Crystal, Symmetry, System, Functional, Theoretical bandgap energy [eV], experimental value
Si6CSn2Ge3, C2, -, HISS, 0.76, -
Ba2BiNbO6, C2/m, -, TPSSh, 2.83, "Ba2BiNbO6 (double perovskite, R-3): band gap 2.8 eV (film, 300 K, UV-vis-NIR absorption)"
BiSb3Ge2O10, P1, -, DD-PBE0, 4.32, -
FrCsAt2, P4/mmm, +0.8% biaxial strain in the (001) plane, SCAN0, 4.48, -
MgGa2HfO6, R3, +1.2% uniaxial strain along [11-20], r2SCANh+SOC, 5.22, -
L12 Pd3Sn, Pm-3m, -0.75% biaxial strain in the (111) plane, HSE06 hybrid DFT, 0.00, -
Ba4Sn3GeO12, P1, -, DD-RSH-CAM, 5.90, -
Ag2VPO6, C2/m, -, DD-RSH-CAM+SOC, 4.66, -